Crystal  Space group  System  Functional  Remark  Result  measured
B20 RuGe  P213  -  DFT-PBEsol  -  a-axis lattice constant 4.828 Å; density 10.25 g/cm³; mean nearest-neighbour (NN) spacing 2.446 Å; minimum first-shell distance around Ge 2.446 Å; d_max from Ge to its first coordination shell 3.001 Å  a = 4.846 Å (FeSi type, x-ray diffraction)
InGa3As3Sb  Cm  [001] axis strained uniaxially by +3%  DFT-r2SCAN  -  a-axis lattice constant 13.74 Å; cell parameter along the b axis 4.138 Å; unit-cell parameter c 7.450 Å; density 5.331 g/cm³; mean nearest-neighbour (NN) spacing 2.514 Å; minimum first-shell distance around As 2.443 Å  -
FePtPdNi  Pmmm  -  DFT-PBE  -  a-axis lattice constant 3.666 Å; cell parameter along the b axis 3.849 Å; unit-cell parameter c 3.871 Å; density 12.65 g/cm³; mean nearest-neighbour (NN) spacing 2.658 Å  -
Ge2In2STe4  Cm  at 4 GPa  DFT-r2SCAN  -  a-axis lattice constant 12.79 Å; cell parameter along the b axis 5.792 Å; unit-cell parameter c 8.911 Å; density 6.491 g/cm³; mean nearest-neighbour (NN) spacing 2.730 Å; minimum first-shell distance around S 2.559 Å  -
ScNi6C2Te2  Pm  +2.4% equibiaxial strain in (100)  DFT-PBEsol  -  a-axis lattice constant 6.351 Å; cell parameter along the b axis 3.686 Å; unit-cell parameter c 7.203 Å; density 6.944 g/cm³; mean nearest-neighbour (NN) spacing 2.016 Å; minimum first-shell distance around C 1.801 Å  -
WMoO6  P4cc  -1.5% equibiaxial strain in (001)  DFT-r2SCAN  -  a-axis lattice constant 5.120 Å; unit-cell parameter c 8.102 Å; density 5.877 g/cm³; mean nearest-neighbour (NN) spacing 1.807 Å; minimum first-shell distance around Mo 1.705 Å; d_max from Mo to its first coordination shell 1.888 Å  -
MnFePtCo9  P3m1  +1% equibiaxial strain in (0001)  DFT-PBE  -  a-axis lattice constant 5.132 Å; unit-cell parameter c 6.194 Å; density 9.828 g/cm³; mean nearest-neighbour (NN) spacing 2.516 Å; minimum first-shell distance around Pt 2.558 Å; d_max from Pt to its first coordination shell 2.567 Å  -
BaMnPBi  I4/mmm  [001] axis strained uniaxially by -1.5%  DFT-PBE  not the ground state  a-axis lattice constant 4.406 Å; unit-cell parameter c 22.75 Å; density 6.502 g/cm³; mean nearest-neighbour (NN) spacing 2.884 Å; minimum first-shell distance around P 2.452 Å; d_max from P to its first coordination shell 2.452 Å  -
Sn  Pm-3m  pressurized to 0.5 GPa  DFT-PBE  -  a-axis lattice constant 3.078 Å; density 6.758 g/cm³; mean nearest-neighbour (NN) spacing 3.078 Å; average Sn-site bond length (6 nearest neighbors) 3.078 Å  Sn (white (β), I41/amd) at ambient pressure: density 7.28 g/cm³ (298 K)
Al5InN4As2  Cm  [001] axis strained uniaxially by -1.2%  DFT-PBEsol  -  a-axis lattice constant 12.85 Å; cell parameter along the b axis 3.457 Å; unit-cell parameter c 8.109 Å; density 4.322 g/cm³; mean nearest-neighbour (NN) spacing 2.025 Å; minimum first-shell distance around In 2.132 Å  -
CaTi2Mn2O9  Pmmn  -  PBE+U  -  a-axis lattice constant 3.798 Å; cell parameter along the b axis 14.31 Å; unit-cell parameter c 6.431 Å  -
GaN  -  +0.8% equibiaxial strain in (11-20)  DFT-PBEsol  -  a-axis lattice constant 3.198 Å; unit-cell parameter c 5.227 Å; density 6.046 g/cm³; mean nearest-neighbour (NN) spacing 1.950 Å; minimum first-shell distance around N 1.950 Å; d_max from N to its first coordination shell 1.963 Å  unstrained GaN (P63mc): density 6.095 g/cm³; unstrained GaN (hexagonal, P63mc): a = 3.19, c = 5.19 Å
TiW  Cmmm  +2% biaxial strain in the (010) plane  DFT-PBE  -  a-axis lattice constant 3.236 Å; cell parameter along the b axis 4.458 Å; unit-cell parameter c 4.575 Å; density 11.66 g/cm³; mean nearest-neighbour (NN) spacing 2.754 Å; minimum first-shell distance around W 2.754 Å  -
Li3Bi  P63/mmc  [0001] axis strained uniaxially by -2.4%  DFT-PBE  -  a-axis lattice constant 4.791 Å; unit-cell parameter c 8.306 Å; density 4.622 g/cm³; mean nearest-neighbour (NN) spacing 2.730 Å; minimum first-shell distance around Li 2.694 Å; d_max from Li to its first coordination shell 3.127 Å  unstrained Li3Bi (Fm-3m): density 5.06 g/cm³
HfSnS4  C2/m  [001] axis strained uniaxially by -2.4%  PBE+D3(BJ)  -  a-axis lattice constant 13.09 Å; cell parameter along the b axis 3.643 Å; unit-cell parameter c 6.206 Å; density 5.346 g/cm³; mean nearest-neighbour (NN) spacing 2.551 Å; minimum first-shell distance around Hf 2.539 Å  -
BaSrTi2O6  Fm-3m  -  DFT-PBE  -  a-axis lattice constant 7.979 Å; density 5.449 g/cm³; mean nearest-neighbour (NN) spacing 2.160 Å; minimum first-shell distance around O 1.995 Å; d_max from O to its first coordination shell 1.995 Å  -
LiInPCl  R3m  pressurized to 4 GPa  PBE+D3(BJ)  -  a-axis lattice constant 3.883 Å; unit-cell parameter c 17.69 Å; density 4.059 g/cm³; mean nearest-neighbour (NN) spacing 2.487 Å; minimum first-shell distance around Cl 2.507 Å; d_max from Cl to its first coordination shell 2.507 Å  -
anatase HfO2  -  +0.5% equibiaxial strain in (001)  DFT-PBEsol  -  a-axis lattice constant 3.993 Å; unit-cell parameter c 10.40 Å; density 8.436 g/cm³; mean nearest-neighbour (NN) spacing 2.055 Å; minimum first-shell distance around Hf 2.055 Å; d_max from Hf to its first coordination shell 2.113 Å  unstrained HfO2 (phase not stated): density 10.01 g/cm³
Cd3S2Se  C2/m  -1.2% equibiaxial strain in (001)  DFT-PBEsol  -  a-axis lattice constant 16.68 Å; cell parameter along the b axis 3.832 Å; unit-cell parameter c 7.857 Å; density 6.510 g/cm³; mean nearest-neighbour (NN) spacing 2.657 Å; minimum first-shell distance around Se 2.656 Å  -
Ge5SSeTe3  Cm  [010] axis strained uniaxially by +2%  DFT-PBE  -  a-axis lattice constant 7.493 Å; cell parameter along the b axis 4.183 Å; unit-cell parameter c 16.65 Å; density 5.499 g/cm³; mean nearest-neighbour (NN) spacing 2.683 Å; minimum first-shell distance around Se 2.633 Å  -
Fe3Co4PtPd4  Pmm2  -2.25% biaxial strain in the (010) plane  DFT-PBEsol  -  a-axis lattice constant 3.625 Å; cell parameter along the b axis 3.811 Å; unit-cell parameter c 10.73 Å; density 11.47 g/cm³; mean nearest-neighbour (NN) spacing 2.529 Å; minimum first-shell distance around Pd 2.493 Å  -
NbP  I41md  -  DFT-PBEsol  -  a-axis lattice constant 3.319 Å; unit-cell parameter c 11.29 Å; density 6.618 g/cm³; mean nearest-neighbour (NN) spacing 2.518 Å; minimum first-shell distance around P 2.518 Å; d_max from P to its first coordination shell 2.524 Å  a = 3.335, c = 11.379 Å (non-centrosymmetric tetragonal, 300 K, powder XRD), density 6.5 g/cm³ (tetragonal, 298 K)
monoclinic CoGe  C2/m  -  DFT (LDA)  -  a-axis lattice constant 11.44 Å; cell parameter along the b axis 3.672 Å; unit-cell parameter c 4.821 Å; density 8.753 g/cm³; mean nearest-neighbour (NN) spacing 2.342 Å; β (conventional cell) 99.49 degrees  a = 11.65, b = 3.807, c = 4.945 Å (on the paper's own axes), density 8.24 g/cm³ (Ni3Sn4 type, pycnometric)
Ta3SbO10  Pmm2  [001] axis strained uniaxially by -1.2%  DFT-PBEsol  -  a-axis lattice constant 3.878 Å; cell parameter along the b axis 3.854 Å; unit-cell parameter c 12.87 Å; density 7.118 g/cm³; mean nearest-neighbour (NN) spacing 1.931 Å; minimum first-shell distance around O 1.860 Å  -
Zn2GaAl3O8  Cm  +1.5% equibiaxial strain in (001)  DFT-PBE  -  a-axis lattice constant 17.61 Å; cell parameter along the b axis 3.165 Å; unit-cell parameter c 5.323 Å; density 4.614 g/cm³; mean nearest-neighbour (NN) spacing 1.924 Å; minimum first-shell distance around Al 1.756 Å  -
ScInSi2O7  C2  at 6 GPa  DFT-PBEsol  -  a-axis lattice constant 6.516 Å; cell parameter along the b axis 8.435 Å; unit-cell parameter c 4.674 Å; density 4.338 g/cm³; mean nearest-neighbour (NN) spacing 1.713 Å; minimum first-shell distance around Sc 2.053 Å  -
CuFe7C2  P4/mmm  -1.5% equibiaxial strain in (001)  DFT (LDA)  -  a-axis lattice constant 5.115 Å; unit-cell parameter c 3.721 Å; density 8.162 g/cm³; mean nearest-neighbour (NN) spacing 1.965 Å; minimum first-shell distance around Fe 1.799 Å; d_max from Fe to its first coordination shell 2.595 Å  -
HfZrSe4  -  2D sheet, uniaxial Δa/a0 = +2%, with a the shortest lattice vector  DFT (LDA)  -  a-axis lattice constant 3.769 Å; cell parameter along the b axis 6.358 Å; mean nearest-neighbour (NN) spacing 2.637 Å; geometric thickness (center to center of the outermost atoms) 3.105 Å; minimum first-shell distance around Se 2.627 Å; d_max from Se to its first coordination shell 2.661 Å  -
CoGe2  Cmce  [010] axis strained uniaxially by -0.5%  DFT-PBEsol  -  a-axis lattice constant 10.78 Å; cell parameter along the b axis 5.569 Å; unit-cell parameter c 5.608 Å; density 8.056 g/cm³; mean nearest-neighbour (NN) spacing 2.441 Å; minimum first-shell distance around Co 2.437 Å  unstrained CoGe2 (face-centered orthorhombic): density 7.5 g/cm³
Ba2Eu2As2O  Cmce  -  PBE+U  -  a-axis lattice constant 7.085 Å; cell parameter along the b axis 15.79 Å; unit-cell parameter c 7.746 Å  -
β-H2NiO2  -  -  rev-vdW-DF2  -  a-axis lattice constant 3.143 Å; unit-cell parameter c 4.445 Å; density 4.049 g/cm³; mean nearest-neighbour (NN) spacing 1.198 Å  a = 3.126, c = 4.605 Å (X-ray powder diffraction), density 3.946 g/cm³ (β)
Y6AlC2Pb  P4/mmm  -  DFT (LDA)  -  a-axis lattice constant 4.803 Å; unit-cell parameter c 9.608 Å; density 5.932 g/cm³; mean nearest-neighbour (NN) spacing 2.595 Å; minimum first-shell distance around Y 2.395 Å; d_max from Y to its first coordination shell 2.409 Å  -